DFT results

[PBEsol] WGePbO6 in P2, no. 3: calculated Eg = 3.39 eV
[GW (G₀W₀@PBE)] AlInN2 in P4/mmm, no. 123: calculated Eg = 1.90 eV; vs measured: Al0.5In0.5N (alloy, wurtzite, P63mc): optical gap 2.56 eV (film, sputtered on sapphire, degenerate n-type 10^20-10^21 cm-3, Burstein-Moss shifted)
[r2SCAN] AgInSi2O6 in I-42m, no. 121, at 8 GPa: calculated Eg = 0.76 eV
[mBJ] Ge2ZrSiO6 in Pmm2, no. 25, on the lattice of Ge2ZrTiO6: calculated Eg = 2.68 eV
[PBEsol] TiSiC2 in P3m1, no. 156, P3m1 order with 25% unlike pairs: calculated Eg = 0.68 eV
[HSE06@PBE] ZrHfO4, 2D sheet: calculated Eg = 6.52 eV
[PBEsol] Mn3PtZn4 in Cmmm: calculated Eg = 0.00 eV
[PBEsol] MgS2 in R-3m, no. 166: calculated Eg = 0.96 eV
[PBE] Ge15Si in Pm, no. 6, at 3 GPa (remark: doubtful: the gap is so narrow that the bands may be crossed or inverted): calculated Eg = 0.13 eV
[PBEsol] Rb4GeS4 in P-43m, no. 215, -1.5% biaxial strain in the (001) plane: calculated Eg = 2.28 eV
[r2SCAN] hexagonal-diamond Ge in P63/mmc, no. 194 (remark: doubtful: the gap is so narrow that the bands may be crossed or inverted): calculated Eg = 0.11 eV
[revPBE+D3] zinc blende CdS in F-43m, no. 216, +1.5% uniaxial strain along [111]: calculated Eg = 1.39 eV; vs measured: unstrained CdS (cubic, F-43m): band gap 2.5 eV (direct)
[HSE06@PBE] Zr2PbCaO6 in Amm2, no. 38, at 4 GPa: calculated Eg = 4.28 eV
[r2SCAN] WSSe, 2D sheet: calculated Eg = 1.79 eV
[HSE03] SnCl4 in P2/c: calculated Eg = 3.37 eV
[PBEsol] SnTeO4 in Cmmm, no. 65: calculated Eg = 0.58 eV
[MS2] BiCuNF in P3m1, no. 156: calculated Eg = 0.47 eV
[r2SCAN] Hf2SnSrO6 in P4/mmm, no. 123: calculated Eg = 3.47 eV
[HSE06] TiKRbCl6 in F-43m, no. 216: calculated Eg = 3.46 eV
[LDA] perovskite CdCsF3, +2.4% shear strain between [001] and [110]: calculated Eg = 2.96 eV
[PBEsol] MnS2 in Pa-3, no. 205, -2.25% uniaxial strain along [111], other dimensions held: calculated Eg = 0.00 eV
[HSE06] Cd2SrAs2 in P-3m1, no. 164, on the lattice of SrCu2As2: calculated Eg = 0.96 eV
[HSE06@PBE] laffittite (HgAgAsS3): calculated Eg = 2.00 eV; vs measured: band gap 1.9 eV (powder)
[PBE] MgZnSe2 in P3m1, +0.75% uniaxial strain along [0001]: calculated Eg = 1.54 eV
[HSE06] tetragonal perovskite VPbO3, +2.25% biaxial strain in the (001) plane (remark: doubtful: the step to a band edge, which was taken from another method's bands, may not hold here): calculated Eg = 2.97 eV
[HSE03] HfGeO4 in P4/nbm, no. 125: calculated Eg = 5.44 eV
[LDA] Au2SiP2 in Cmcm, at 1.5 GPa: calculated Eg = 0.00 eV
[GW (G₀W₀@PBE)] rhombohedral TiBaO3, -3% uniaxial strain along [0001]: calculated Eg = 3.45 eV; vs measured: TiBaO3 (P4mm): band gap 3.3 eV (n-type)
[HSE06@PBE] PbF2 in P41212, no. 92: calculated Eg = 5.40 eV; vs measured: PbF2 (phase not stated): band gap 5.8 eV (300 K)
[rev-vdW-DF2] PbZnO2 in P4mm, no. 99: calculated Eg = 1.58 eV
[PBEsol] BaSrZrTiO6 in I-4: calculated Eg = 2.47 eV
[PBEsol] Ti3HfN4 in R-3m, no. 166, +2% uniaxial strain along [0001], other dimensions held: calculated Eg = 0.00 eV